compound & symmetry & system & functional & remark & result & measured \\
\hline
Re2S3Te & P3m1 & - & PBE+D3(BJ) & - & DOS within ~0.2 eV of EF 0.685 states/eV per atom; spin polarization around the Fermi energy 19.60 %; largest single-site spin moment (m_max) 0.470 μB & - \\
CrPb2Te6W & - & 2D form & r²SCAN & doubtful & DOS within ~0.2 eV of EF 0.457 states/eV per atom; spin polarization around the Fermi energy 22.49 % & - \\
Cr2SeTe & P-3m1, #164 & - & GGA-PBE & doubtful & DOS within ~0.2 eV of EF 0.559 states/eV per atom; spin polarization around the Fermi energy 48.41 % & - \\
B2 AlFe & - & pressure: 5 GPa & DFT-LDA & - & DOS within ~0.2 eV of EF 1.033 states/eV per atom; mean Fermi velocity ⟨vF⟩ 3.332 10⁵ m/s; spin polarization around the Fermi energy -72.87 %; largest single-site spin moment (m_max) 0.782 μB & AlFe (Pm-3m) at ambient pressure: ordered moment 0 μB (for Fe) \\
AuCoNi2Si4 & Pm, #6 & - & GGA-PBEsol & - & DOS within ~0.2 eV of EF 0.294 states/eV per atom & - \\
Cu2O3Pb & Cmmm, #65 & - & r2SCAN+rVV10 & - & DOS within ~0.2 eV of EF 0.324 states/eV per atom & - \\
Hg2LiNaTe2 & P-3m1, #164 & - & WC & - & DOS within ~0.2 eV of EF 0.425 states/eV per atom & - \\
BiCuOTe & P4/nmm, #129 & +1% equibiaxial strain in (001), other strain components zero & GGA-PBE & doubtful & DOS within ~0.2 eV of EF 0.105 states/eV per atom & - \\